Simulation summary

| Crystal | Symmetry | System | Method | Volume per atom [A^3/atom] | expt. |
|---|---|---|---|---|---|
| monoclinic Ni7PdAl4 | Pm, No. 6 | - | r2SCAN+rVV10 | 11.6 | - |
| monoclinic Pt3SiGe4 | Pm, No. 6 | - | HSE | 17.6 | - |
| rhombohedral LaNi4Ga2Al | R-3m, No. 166 | - | GGA-PBEsol | 14.7 | - |
| rhombohedral AlN | R3m, No. 160 | - | MACE-MPA-0 (machine-learned potential) | 10.7 | AlN (P63mc): volume 10.43 Å³/atom (diffraction) |
| trigonal Pu2O2S | P-3m1, No. 164 | +0.8% uniaxial strain along [0001] | r²SCAN | 17.8 | unstrained Pu2O2S (P-3m1): volume 18.13 Å³/atom (diffraction) |
| Ta2MoS4Se2 | P-6m2 | +3% biaxial strain in the (0001) plane | rev-vdW-DF2 | 21.2 | - |
| tetragonal YRh2B2C | I4/mmm, No. 139 | - | PET-OMat-S (machine-learned potential) | 12.4 | - |
| Mn6ZnSn | Pm | at 8 GPa | r²SCAN | 14.4 | - |